{"formula": "CrAg4 intermetallic", "sg": "P-1", "xc": "DFT (PBEsol)", "crystallographic density D_x [g/cm^3]": 9.800, "⟨d_NN⟩ [Å]": 2.827, "a [Å]": 4.005, "cell length b [Å]": 4.937, "lattice parameter c [Å]": 4.942, "mean distance d_avg of the 12 nearest atoms from the Ag site [Å]": 2.852}
{"formula": "LTO La2NiO4", "xc": "DFT (PBEsol)", "crystallographic density D_x [g/cm^3]": 7.338, "⟨d_NN⟩ [Å]": 2.136, "a [Å]": 5.301, "cell length b [Å]": 12.77, "lattice parameter c [Å]": 5.356, "mean distance d_avg of the 4 nearest atoms from the Ni site [Å]": 1.885, "experiment": "a = 5.442, b = 12.49, c = 5.536 Å (diffraction, on the paper's own axes); La2NiO4 (Fmmm): density = 7.02 g/cm³ (powder, 298 K, from literature cell parameters, X-ray density)"}
{"formula": "Ga2O6BrCl", "sg": "R3m", "xc": "HSE06 hybrid DFT", "crystallographic density D_x [g/cm^3]": 3.168, "⟨d_NN⟩ [Å]": 1.757, "a [Å]": 5.847, "mean distance d_avg of the 9 nearest atoms from the Ga site [Å]": 3.035}
{"formula": "BaLuTe2F", "sg": "P4/mmm", "xc": "r2SCAN meta-GGA", "crystallographic density D_x [g/cm^3]": 6.349, "⟨d_NN⟩ [Å]": 2.794, "a [Å]": 5.939, "lattice parameter c [Å]": 4.349, "mean distance d_avg of the 2 nearest atoms from the Lu site [Å]": 2.175}
{"formula": "Mg3Ag4Al", "sg": "I4/mmm", "xc": "r2SCAN meta-GGA", "crystallographic density D_x [g/cm^3]": 6.334, "⟨d_NN⟩ [Å]": 2.805, "a [Å]": 4.620, "lattice parameter c [Å]": 13.05, "mean distance d_avg of the 14 nearest atoms from the Ag site [Å]": 3.016}
{"formula": "rhenium gallium carbide (Re2GaC)", "sg": "P-6m2", "xc": "r2SCAN meta-GGA", "crystallographic density D_x [g/cm^3]": 15.25, "⟨d_NN⟩ [Å]": 2.292, "a [Å]": 2.843, "lattice parameter c [Å]": 7.068, "min. NN distance for Re [Å]": 2.159}
{"formula": "C4H10Se", "sg": "P1", "xc": "rVV10", "crystallographic density D_x [g/cm^3]": 1.642, "⟨d_NN⟩ [Å]": 1.152, "lattice parameter c [Å]": 10.71, "d_avg (Se site to first-shell neighbours) [Å]": 1.491}
{"formula": "C8H7SbO2", "sg": "P2_1", "xc": "r2SCAN+D3(BJ)", "crystallographic density D_x [g/cm^3]": 2.018, "⟨d_NN⟩ [Å]": 1.209, "a [Å]": 4.472, "cell length b [Å]": 7.763, "lattice parameter c [Å]": 12.18, "interaxial angle β in the conventional cell [deg]": 91.15}
{"formula": "SrRh2SiGe", "sg": "Cm", "xc": "r2SCAN meta-GGA", "crystallographic density D_x [g/cm^3]": 7.054, "⟨d_NN⟩ [Å]": 2.557, "a [Å]": 10.76, "cell length b [Å]": 5.870, "lattice parameter c [Å]": 10.33, "interaxial angle β in the conventional cell [deg]": 121.4}
{"formula": "Mn4Fe8NiPt", "sg": "C2", "xc": "DFT (PBEsol)", "remark": "doubtful", "crystallographic density D_x [g/cm^3]": 10.11, "⟨d_NN⟩ [Å]": 2.416, "a [Å]": 4.303, "cell length b [Å]": 17.42, "lattice parameter c [Å]": 4.303, "interaxial angle β in the conventional cell [deg]": 110.4}
{"formula": "C18H10F2N2O4", "sg": "P21/c", "xc": "rVV10", "crystallographic density D_x [g/cm^3]": 1.689, "⟨d_NN⟩ [Å]": 1.185, "a [Å]": 12.01, "cell length b [Å]": 3.691, "lattice parameter c [Å]": 17.88, "interaxial angle β in the conventional cell [deg]": 117.8}
{"formula": "MgPd6In intermetallic", "sg": "P4/mmm", "xc": "r2SCAN meta-GGA", "crystallographic density D_x [g/cm^3]": 10.35, "⟨d_NN⟩ [Å]": 2.789, "a [Å]": 3.972, "lattice parameter c [Å]": 7.905, "mean distance d_avg of the 12 nearest atoms from the In site [Å]": 2.818}
{"formula": "Sr3Bi2 intermetallic", "sg": "R-3c", "xc": "r2SCAN meta-GGA", "crystallographic density D_x [g/cm^3]": 4.878, "⟨d_NN⟩ [Å]": 3.324, "a [Å]": 8.573, "lattice parameter c [Å]": 21.85, "min. NN distance for Bi [Å]": 3.324}
{"formula": "Zn2Pb3S3Se2", "sg": "Imm2", "xc": "DFT (PBEsol)", "crystallographic density D_x [g/cm^3]": 7.306, "⟨d_NN⟩ [Å]": 2.664, "a [Å]": 3.910, "cell length b [Å]": 5.807, "lattice parameter c [Å]": 20.15, "mean distance d_avg of the 6 nearest atoms from the Zn site [Å]": 2.725}
{"formula": "Sc5Ag4Cd intermetallic", "sg": "P4/mmm", "xc": "r2SCAN meta-GGA", "crystallographic density D_x [g/cm^3]": 6.280, "⟨d_NN⟩ [Å]": 2.960, "a [Å]": 3.435, "lattice parameter c [Å]": 17.22, "mean distance d_avg of the 8 nearest atoms from the Cd site [Å]": 3.062}
{"formula": "hafnium selenide (HfSe2)", "sg": "R-3m", "xc": "HSE06+D3", "crystallographic density D_x [g/cm^3]": 7.111, "⟨d_NN⟩ [Å]": 2.660, "a [Å]": 3.741, "lattice parameter c [Å]": 19.45, "mean distance d_avg of the 6 nearest atoms from the Hf site [Å]": 2.660, "experiment": "HfSe2 (P-3m1): density = 7.46 g/cm³"}